DFT results

rhombohedral CoCuO3 (R-3) | PBEsol | lattice constant a 4.826 Å | lattice constant c 13.28 Å | density 6.342 g/cm³ | mean distance to the nearest neighbour 1.869 Å | shortest distance between two atoms 1.850 Å
monoclinic VSn3S6Se2 (Cm) | r2SCAN | lattice constant a 12.47 Å | lattice constant b 7.569 Å | lattice constant c 7.251 Å
orthorhombic BaYAgSSe2 (Cmcm) | r2SCAN | lattice constant a 4.241 Å | lattice constant b 14.07 Å | lattice constant c 10.49 Å
hexagonal TiNb2C (P63/mmc) | r2SCAN | lattice constant a 3.087 Å | lattice constant c 14.66 Å | density 6.745 g/cm³ | mean distance to the nearest neighbour 2.389 Å | shortest distance between two atoms 2.192 Å
A15 Nb3Bi, substitutional Sb on the Bi site (SbBi), site fraction 1/8 | r2SCAN | lattice constant a 5.342 Å | mean distance from the doped site to its 12 nearest neighbours 2.956 Å | change in volume per atom -0.502 %
monoclinic TiS3 (P21/m), substitutional Ni on the S site (NiS) (site 2 of 3), doped with 8.33% nickel | r2SCAN+rVV10 | lattice constant a 4.890 Å | lattice constant b 3.428 Å | lattice constant c 8.836 Å | mean distance from the doped site to its nearest neighbour 2.168 Å | change in volume per atom -1.098 %
rhombohedral In3Ga4P3As4 (R3m), substitutional Cd on the In site (CdIn) (next to 4 As), site fraction 1/9 | r2SCAN | lattice constant a 4.057 Å | lattice constant c 70.61 Å | mean distance from the doped site to its 4 nearest neighbours 2.575 Å | change in volume per atom -0.288 %
cubic FrCrN2 (Fd-3m), substitutional Mn on the Cr site (MnCr), site fraction 1/8 | r2SCAN | lattice constant a 8.208 Å | mean distance from the doped site to its 4 nearest neighbours 1.774 Å | change in volume per atom -0.411 %
tetragonal CdHgGeSe4 (I-4) | r2SCAN | lattice constant a 5.752 Å | lattice constant c 11.50 Å
monoclinic ZrTiSe4 (P2/m), substitutional Rh on the Zr site (RhZr), site fraction 1/4 | r2SCAN+D3(BJ) | lattice constant a 6.088 Å | lattice constant b 3.581 Å | lattice constant c 6.294 Å | mean distance from the doped site to its 6 nearest neighbours 2.545 Å | change in volume per atom -3.511 %
tetragonal SiS2 (I-42d), substitutional Pb on the Si site (PbSi), doped with 12.5% lead | HSE06 | lattice constant a 5.651 Å | lattice constant c 8.860 Å | mean distance from the doped site to its 4 nearest neighbours 2.485 Å | change in volume per atom 5.006 %
monoclinic Na2PdNiO4 (P2/m), substitutional Cu on the Pd site (CuPd), doped with 25% copper | r2SCAN | lattice constant a 5.294 Å | lattice constant b 3.014 Å | lattice constant c 5.512 Å | mean distance from the doped site to its 6 nearest neighbours 2.035 Å | change in volume per atom -1.552 %
trigonal Ba3SrNb2O9 (P-3m1), substitutional Lu on the Ba site (LuBa) (12-fold site), site fraction 1/9 | r2SCAN (remark: doubtful: the cell's symmetry or starting geometry may have kept it from a lower structure) | lattice constant a 5.969 Å | lattice constant c 7.386 Å | mean distance from the doped site to its 12 nearest neighbours 2.789 Å | change in volume per atom -3.045 %
triclinic Bi4Ta2O11 (P-1), substitutional Cd on the Bi site (CdBi) (site 3 of 4), site fraction 1/8 | HSE06 | lattice constant a 6.574 Å | lattice constant b 7.630 Å | lattice constant c 9.806 Å | mean distance from the doped site to its 7 nearest neighbours 2.417 Å | change in volume per atom -3.170 %
orthorhombic RuAgCuO4 (Imma) | r2SCAN | lattice constant a 5.614 Å | lattice constant b 6.010 Å | lattice constant c 10.04 Å
cubic VPt3 (Pm-3m) | PBEsol | lattice constant a 3.868 Å | density 18.25 g/cm³ | mean distance to the nearest neighbour 2.735 Å | mean distance from V to its 12 nearest neighbours 2.735 Å [experiment: a = 3.879 Å (diffraction)]
monoclinic TaTe4 (C2/c), substitutional Co on the Ta site (CoTa), site fraction 1/6 | PBEsol | lattice constant a 9.201 Å | lattice constant b 9.186 Å | lattice constant c 6.825 Å | mean distance from the doped site to its 8 nearest neighbours 2.770 Å | change in volume per atom 0.329 %
La2W3O12 (C2/c), Fe substituting for W (4-fold site), 1 in 6 | HSE06 | lattice constant a 7.953 Å | lattice constant b 11.95 Å | lattice constant c 11.47 Å | mean distance from the doped site to its 4 nearest neighbours 1.629 Å | change in volume per atom -1.010 %
AgTl2CrCl6 (C2/m), Cd substituting for Tl, 1 in 8 | r2SCAN | lattice constant a 12.10 Å | lattice constant b 7.106 Å | lattice constant c 7.105 Å | mean distance from the doped site to its 5 nearest neighbours 2.673 Å | change in volume per atom -0.779 %
tetragonal Hf2Sn (I4/mcm) | r2SCAN | lattice constant a 6.873 Å | lattice constant c 5.584 Å
orthorhombic Ba2AuCu (Pmc21) | r2SCAN | lattice constant a 4.704 Å | lattice constant b 6.483 Å | lattice constant c 8.627 Å
monoclinic Na2Li2IrO4 (C2/m) | r2SCAN | lattice constant a 10.46 Å | lattice constant b 3.195 Å | lattice constant c 7.608 Å
tetragonal IrCoPt (I4mm), substitutional Au on the Ir site (AuIr), site fraction 1/18 | r2SCAN (remark: doubtful) | lattice constant a 2.703 Å | lattice constant c 11.20 Å | mean distance from the doped site to its 12 nearest neighbours 2.736 Å | change in volume per atom 0.513 %
trigonal Ti3TaC2As2 (P3m1) | r2SCAN | lattice constant a 3.250 Å | lattice constant c 11.84 Å